DFT results

Compound & Space group & System & Method & Remark & Result & expt. \\
\hline
cubic GeSi$_{7}$ & P$\bar{4}$3m, no. 215 & - & PET-OMat-S (machine-learned potential) & - & H$_{V}$ (empirical estimate) 8.887 GPa; longitudinal acoustic velocity (polycrystalline average) 7.765 km/s; isotropic aggregate V$_{S}$ 4.677 km/s; Debye temperature from elastic constants 560.1 K & - \\
orthorhombic Al$_{4}$NiRhRuCu & Pmm2, no. 25 & - & PBEsol & - & density of states N(E) averaged over approximately E$_{F}$ ± 0.2 eV 0.457 states/eV per atom & - \\
orthorhombic Pb$_{2}$SnS$_{3}$ & Immm, no. 71 & biaxially strained by +3% in the (001) plane & PBE & without LO-TO splitting & highest phonon wavenumber at q = 0 (without LO–TO splitting) 198 cm⁻¹ & - \\
B32 ZnLi & - & - & LDA (VWN) & - & density of states N(E) averaged over approximately E$_{F}$ ± 0.2 eV 0.304 states/eV per atom; average Fermi velocity 10.10 10⁵ m/s & - \\
monoclinic PtHfS$_{4}$ & P2/m, no. 10 & biaxially strained by +1.6% in the (001) plane & GW (G0W0 from LDA) & - & theoretical direct gap E$_{g}$,dir 1.558 eV & - \\
SrPbRu2O6 & I-42m & +0.5% biaxial strain in the (001) plane & PBE & - & unit-cell parameter a 5.596 angstrom; length of lattice vector c 8.035 angstrom; crystallographic density D$_{x}$ 7.826 g/cm³; average nearest-neighbour interatomic distance 2.123 angstrom; shortest Sr nearest-neighbour distance 2.576 angstrom; first-shell Sr bond distance (max.) 2.798 angstrom & - \\
rhombohedral ZrGe$_{2}$N$_{4}$ & R3m, no. 160 & - & mBJ & - & harmonic mean of the directional hole effective masses 0.761 m_e & - \\
FeIr3PtNi3 & P-4m2 & - & PET-OMat-S (machine-learned potential) & - & volume per atom 13 Å3/atom & - \\
orthorhombic SiO$_{2}$ & Pccn, no. 56 & - & r2SCAN & doubtful & harmonic mean of the directional hole effective masses 2.285 m_e & - \\
trigonal Li$_{5}$NaP$_{2}$ & P3m1, no. 156 & biaxially strained by +1% in the (0001) plane & PET-OMAD-S (machine-learned potential) & - & volume per atom 16 Å3/atom & - \\
Fe2PtNi & Cmmm & - & LDA & - & density of states N(E) averaged over approximately E$_{F}$ ± 0.2 eV 0.701 states/eV per atom; average Fermi velocity 3.775 10⁵ m/s; spin polarization near the Fermi level -24.07 %; maximum local spin moment 2.563 μB & - \\
FeSi-type RuGe & - & biaxially strained by +2% in the (111) plane & PBEsol & - & E(ε) − E(0) 13.39 meV atom⁻¹; mean biaxial stress (tension positive) 7.406 GPa & - \\
NbSiP & P4/nmm & on the lattice of NbSiAs & PBEsol & - & average nearest-neighbour interatomic distance 2.588 angstrom; average distance from the P site to its 9 nearest neighbors 2.813 angstrom & - \\
Al2PAs & P-4m2 & - & WC & - & theoretical VBM–CBM gap 1.4 eV & - \\
NiSi2 & Fm-3m & - & AM05 & - & formation energy from the elements -0.5 eV/atom & formation enthalpy -86.5 kJ/mol (298 K) \\
tetragonal Ga$_{2}$PSb & P$\bar{4}$m2, no. 115 & P$\bar{4}$m2 chemical order, 50% hetero-pairs & HSE06@PBE & - & theoretical VBM–CBM gap 0.8 eV & - \\
brownmillerite In$_{2}$Ba$_{2}$O$_{5}$ & - & - & PBE & - & volume per atom 18 Å3/atom & volume 16.97 Å³/atom (diffraction) \\
TeSe5 & C2 & C2 order with 17% unlike pairs & PET-OMAD-S+D3(BJ) (machine-learned potential) & - & formation energy from the elements 0.0 eV/atom & - \\
orthorhombic Nb$_{2}$CN & Imma, no. 74 & - & PBE & doubtful: it includes the strain energy of another functional's geometry & formation energy from the elements -0.9 eV/atom & - \\
Mo$_{3}$S$_{4}$Se$_{2}$ & - & 2D sheet & PBEsol & - & ionization energy 5.7 eV & - \\
hexagonal TiSiO$_{4}$ & P$\bar{6}$m2, no. 187 & - & r2SCAN & - & crystallographic density D$_{x}$ 1.890 g/cm³; average nearest-neighbour interatomic distance 1.661 angstrom; unit-cell parameter a 5.592 angstrom; length of lattice vector c 9.081 angstrom; average distance from the Ti site to its 4 nearest neighbors 1.803 angstrom & - \\
monoclinic CdPbO$_{2}$ & C2/m, no. 12 & - & HSE06@PBE & - & theoretical VBM–CBM gap 2.1 eV & - \\
rhombohedral NiMo & R$\bar{3}$m, no. 166 & - & r2SCAN & doubtful: it includes the strain energy of another functional's geometry & formation energy from the elements 0.3 eV/atom & - \\
monoclinic Ni$_{3}$Te$_{2}$ & P2$_{1}$/m, no. 11 & biaxially strained by -0.5% in the (001) plane & PBEsol & - & volume per atom 17 Å3/atom & unstrained Ni3Te2 (P21/m): volume 17.41 Å³/atom (diffraction) \\
trigonal C$_{3}$Si & P3m1, no. 156 & [0001]–[1$\bar{1}$00] shear strain: +1.2% & GW (G0W0 from PBE) & - & theoretical VBM–CBM gap 2.0 eV & - \\
monoclinic AlIn$_{3}$Cu$_{4}$O$_{8}$ & P2/m, no. 10 & uniaxial [001] strain of -1% & r2SCAN & - & electron effective mass 0.52 m_e & - \\
tetragonal Sn$_{2}$BiNaO$_{6}$ & P4mm, no. 99 & P = 1.5 GPa & r2SCAN & doubtful & harmonic mean of the directional hole effective masses 1.854 m_e & - \\
trigonal SnSSe & P$\bar{3}$m1, no. 164 & biaxially strained by +0.5% in the (0001) plane & r2SCAN+rVV10 & - & electron effective mass 0.32 m_e & - \\
rhombohedral BiCuNF & R3m, no. 160 & in the CuBiNH lattice & LDA & - & average Fermi velocity 2.694 10⁵ m/s & - \\
monoclinic Ga$_{6}$SbPTe$_{4}$ & C2/m, no. 12 & - & PET-MAD-S 1.6 (machine-learned potential) & - & isotropic shear modulus μ (Hill approximation) 30.10 GPa; Hill-averaged Young's modulus 76.37 GPa; Poisson's ratio (Voigt–Reuss–Hill average) 0.269; longitudinal acoustic velocity (polycrystalline average) 3.850 km/s; isotropic aggregate V$_{S}$ 2.166 km/s; Debye temperature from elastic constants 251.1 K & - \\
hexagonal GeSi$_{2}$C$_{3}$ & P6$_{3}$mc, no. 186 & - & HSE06 & - & theoretical VBM–CBM gap 2.8 eV & - \\
RuS2 & Pa-3 & on the lattice of FeS2 & PBEsol & - & theoretical VBM–CBM gap 0.4 eV & unstrained RuS2 (laurite, Pa-3): band gap 1.4 eV (approximate value) \\